First-principles data

Crystal, Space group, System, Theory, Result, experimental value
VZrHfN₃, "Imm2, no. 44", biaxially strained by -2% in the (001) plane, PBEsol, net magnetic moment 0.13 μB per atom, -
W₂Ta₅C₇, "R3̄m, no. 166", under 2.5 GPa, PET-OMAD-S (machine-learned potential), volume 10.7 Å³ per atom, -
germanium dioxide, "C2/c, no. 15", biaxially strained by -0.5% in the (001) plane, PBEsol, mean electron effective mass 0.46 electron masses, -
SiSn, "Cm, no. 8", -, r2SCAN, volume 26.9 Å³ per atom, -
MoBr₆, "Im3̄m, no. 229", -, HSE06, theoretical band gap 1.44 eV, -
Mo2Se3Te, P3m1, -1.2% biaxial strain in the (0001) plane, GLLB-SC, hole mass (harmonic mean over directions) 1.431 m_e, -
LiSb₂, "Cmcm, no. 63", -, PET-MAD-S 1.6 (machine-learned potential), lowest optical phonon at the zone centre (negative if imaginary) -39.11 cm⁻¹, -
L12 Cu₃Au, -, -, PBE, density of states within about 0.2 eV of the Fermi level 0.294 states/eV per atom; mean Fermi velocity 8.524 10⁵ m/s, -
InIr, Pm-3m, -, PBEsol, volume 16.6 Å³ per atom, -
zinc sulfide, "P6₃/mmc, no. 194", -, LDA, volume 15.7 Å³ per atom, "ZnS (4-layer polytype, P63mc): volume 19.81 Å³/atom (diffraction)"
SnTiS₄, "P3m1, no. 156", -, HSE06, theoretical band gap 1.11 eV, -
Sn₂CdMgO₄, "Pm, no. 6", -, rev-vdW-DF2, lattice constant a 5.079 Å; lattice constant b 3.554 Å; lattice constant c 7.652 Å; density 5.408 g/cm³; mean distance to the nearest neighbour 2.087 Å; β of the conventional cell 103.1 °, -
gallium, "R3̄m, no. 166", -, PET-MAD-S 1.6 (machine-learned potential), volume 21.5 Å³ per atom, "Ga (Cmcm): volume 18.63 Å³/atom (220 K, diffraction)"
gamma-titanium aluminide, -, -, LDA (VWN), density of states within about 0.2 eV of the Fermi level 0.918 states/eV per atom, -
Fe₇IrO₁₂, "C2/m, no. 12", -, PBE+U, lattice constant a 10.17 Å; lattice constant b 8.242 Å; lattice constant c 7.197 Å; β of the conventional cell 134.6 °, -
hexagonal gallium nitride, -, "(0001) in-plane biaxial strain of +2%, no out-of-plane cell relaxation", PBE, mean electron effective mass 0.14 electron masses, "unstrained GaN (P63mc): electron mass 0.22 m_e (300 K, experimental literature value)"